Within PET-MAD-S 1.6 (machine-learned potential), Al [#206] is found to have a lowest optical-branch frequency at the BZ center (negative for an imaginary mode) of -119.6 cm-1.

Within SevenNet-0 (machine-learned potential), Gd3Se2F4 [I4/mmm] is found to have a lowest optical-branch frequency at the BZ center (negative for an imaginary mode) of 44.12 cm-1.

Within EAM (force field), β1-Cu<sub>3</sub>Al (uniaxial strain ∥ [111]: +1%) is found to have a V/N of 11 Å3/atom.

Within r²SCAN, Sc<sub>4</sub>SnPTe<sub>2</sub> [#10] is found to have a density of states within about 0.2 eV of the Fermi energy of 0.378 states/eV per atom.

Within rev-vdW-DF2, bismuth selenide (Bi<sub>3</sub>Se<sub>4</sub>) [#166] (uniaxial strain ∥ [0001]: -2%) is found to have a V/N of 29 Å3/atom. As measured, unstrained Bi3Se4 (R-3m) has a volume of 29.67 Å³/atom (diffraction).

Within r²SCAN+D3(BJ), Ta3ReS8 [P-6m2] (+3% biaxial strain in the (0001) plane) is found to have a V/N of 20 Å3/atom.

Sr4CaZn [P4/mmm] was studied in GGA-PBEsol, where its elastic constant C<sub>33</sub> equals 21.75 GPa, its elastic constant C<sub>44</sub> equals 12.85 GPa, its Poisson's ratio (Voigt–Reuss–Hill average) equals 0.260, its polycrystalline longitudinal sound velocity equals 3.092 km s⁻¹, its shear sound speed (polycrystalline) equals 1.761 km s⁻¹ and its θ<sub>D</sub> from elastic constants equals 168.3 K.

LiVO3 [R-3] was studied in SCAN, where its V/N equals 10 Å3/atom.